compound	symmetry	case	method	remark	result	lab value
copper aluminum ditelluride	R3m	-	RPBE	doubtful: it includes the strain energy of another functional's geometry	formation enthalpy -0.3 eV per atom	-
palladium ditelluride	Pa-3	-	SevenNet-0 (machine-learned potential)	-	K0 70 GPa	PdTe2 (trigonal CdI2 type, P-3m1): bulk modulus 102 GPa (high-pressure X-ray diffraction)
Sc2AlGaN4	Pm	-	SevenNet-l3i5 (machine-learned potential)	-	cell volume per atom 13 A^3/atom	-
WCrO4	Cmmm	-	SevenNet-l3i5 (machine-learned potential)	doubtful: it relaxed to a cell whose proportions differ from the given one's by over 8%	cell volume per atom 11 A^3/atom	-
Fe2CoNi	Fm-3m	-	SevenNet-l3i5 (machine-learned potential)	-	K0 213 GPa	-
ScInN2	P4/mmm	+1.12% shear strain between [100] and [001]	DFT-PBEsol	-	E(ε) − E(0) 0.601 meV/atom; shear stress 1.447 GPa	-
LaLuAl2O6	Imm2	-1.5% biaxial strain in the (100) plane	DFT-PBE	-	me* 0.75 m₀	-
PbZrBr6	-	two-dimensional structure	rSCAN	-	calculated band gap 3.0 eV	-